Calculated properties

Compound  Space group  System  observed  Theory  Remark  Result
Ti2HfSe6  -  nanosheet  -  PBEsol  -  vacuum work function 5.33 eV
W2MoO9  P-3m1  -1.6% uniaxial strain along [0001]  -  CHGNet 0.3.0 (machine-learned potential)  -  atomic volume 14.3 Å³ per atom
Sc3InGaN5  Cm  -  -  PBEsol  -  calculated Eg 0.99 eV
GaTe  -  sheet  -  PBE  -  electron affinity (EA) 3.48 eV
ordered In0.5Al0.5P0.5Sb0.5  Pmm2, #25  +0.75% (010) biaxial strain  -  HSE06  -  calculated Eg 0.84 eV
B27 titanium monosilicide  -  applied [100]–[010] shear of +3.6%  unstrained TiSi (Pnma): band gap = 0 eV (metallic, no gap)  PBEsol  -  calculated Eg 0.00 eV
L10 FePt  P4/mmm, #123  -  volume = 13.80 Å³/atom (diffraction)  PBEsol  not the ground state; doubtful: the run may have ended in a false, metastable or unconverged electronic or spin state  atomic volume 13.4 Å³ per atom
RuPbO4  P-421m, #113  -3% (100) biaxial strain  -  PBEsol  -  E(ε) − E(0) 11.51 meV atom⁻¹; average in-plane normal stress (+ tensile, − compressive) -5.152 GPa
Al2Zn2S5  P-3m1, #164  -  -  vdW-DF-C09  -  formation energy per atom -1.13 eV per atom
ordered Sn0.5Ge0.5O2  Cmmm, #65  -  -  GW (G0W0 from PBEsol)  -  calculated Eg 2.67 eV
rock-salt VC  Fm-3m  -  -  GFN1-xTB (tight binding)  -  B0 215 GPa
WGeSi  Cm  -  -  LDA  -  formation energy per atom -0.21 eV per atom
HfTi3O8  C222  +2.4% uniaxial strain along [010], other dimensions held  -  PBE  -  electron band mass 0.70 m_e
TaW3Se3Te5  Pm, #6  -  -  r2SCAN+rVV10  -  electronic density of states near the Fermi level (within about 0.4 eV) 0.289 states/eV per atom
ScLi  P4/nmm, #129  P4/nmm ordering, 50% unlike pairs  -  r2SCAN+D3(BJ)  -  atomic volume 21.0 Å³ per atom
ordered Mg0.25Zn0.75O  P3m1, #156  -  -  rigid-ion Morse (force field)  -  lowest optical phonon frequency at Γ (imaginary shown as negative) 78.29 cm^-1
NaNbS2  P63/mmc  -1.5% biaxial strain in the (0001) plane  -  PBE  -  calculated Eg 0.65 eV
ordered ZnS0.75Te0.25  Cm, #8  -  -  PBE+D3(BJ)  -  electron band mass 0.15 m_e
ideal beta-cristobalite silica  -  -  SiO2 (hexagonal, P3121): band gap = 8.9 eV (direct)  HSE06@PBE  -  calculated Eg 7.18 eV
Y2PICl2  Pmmm  -  -  PBEsol  -  electronic density of states near the Fermi level (within about 0.2 eV) 0.234 states/eV per atom
GeSi5C6  P31m, #157  -  -  PBE  -  mh* (harmonic average over directions) 0.659 m_e
TiZr2GeO8  Cm, #8  +3% (100) biaxial strain  -  TPSS  -  calculated Eg 3.15 eV
ordered In0.5Ga0.5P0.5As0.5  R3m, #160  +1% (0001) biaxial strain  -  PBEsol  -  atomic volume 24.4 Å³ per atom
BaRu2Bi2  I4/mmm  -  -  MACE-MPA-0 (machine-learned potential)  -  elastic stiffness constant C44 33.73 GPa; νH 0.290; longitudinal sound speed in the polycrystalline material 3.237 km s⁻¹; transverse wave speed cT in a polycrystalline solid 1.759 km s⁻¹; Debye temperature from elastic wave velocities 198.5 K